DFT results

[r2SCAN] Cu21OTe16 (space group Pm): E_f = -0.07 eV/atom
[HSE06] trigonal Ta2Cu2TeSe3 (space group P3m1): calculated direct band gap = 1.12 eV
[r2SCAN+rVV10] cubic Bi3Sm (space group Pm-3m) (remark: 4f moments left out): net magnetization = 0.00 Bohr magnetons per atom
[r2SCAN] orthorhombic Re4CaSi2 (space group Cmmm): bulk elastic modulus = 155 GPa
[perturbation theory (r2SCAN)] Zn4SbPI2 (space group I-42m), temperature: 900, bands: hse06, carriers: electrons, doping: 19: ion-clamped dielectric constant passed to AMSET = 7.3
[HSE06] Ba3CaMg5Bi6 (space group Cm): calculated bandgap energy = 0.40 eV
[r2SCAN] Ca2In (space group Pnma): atomic volume = 32.1 Å³/atom [measured: volume = 32.53 Å³/atom (diffraction)]
[r2SCAN] cubic Mo4SiO8 (space group F-43m): bulk elastic modulus = 178 GPa
[r2SCAN] isoferroplatinum (Pt3Fe): E_f = -0.30 eV/atom [measured: formation enthalpy = -82.78 kJ/mol (high-temperature direct synthesis calorimetry)]
[r2SCAN] tetragonal AlIrY2H12 (space group I-42d): bulk elastic modulus = 62 GPa
[r2SCAN] cubic Rh7Y8 (space group Pm-3m): calculated density = 7.46 g/cm3, ΔE vs. competing phases = 29 meV atom⁻¹, atomization energy per atom = 5.54 eV/atom, density of states at the Fermi energy = 0.54 per eV per atom
[HSE06] Pb3MoO6 (space group P21/m): E_f = -1.49 eV/atom
[r2SCAN+rVV10] tetragonal TlAg7Se (space group P4/nmm): G = 15 GPa, Young's modulus of elasticity = 42 GPa
[r2SCAN+rVV10] hexagonal NiTe: E_f = -0.17 eV/atom [measured: formation enthalpy = -8.52 kcal/mol (NiAs type, 298 K)]
[r2SCAN+rVV10] tetragonal NH4In4Br5 (space group P-4): calculated density = 4.66 g/cm3, ΔE vs. competing phases = 28 meV atom⁻¹, atomization energy per atom = 2.95 eV/atom
[r2SCAN+U] Zn3Mn5O8 (space group P1): maximum on-site magnetic moment = 4.04 μB, μ_0M_s = 0.29 T, energy of the lowest non-ferromagnetic order relative to the ferromagnetic state = -92 meV per magnetic atom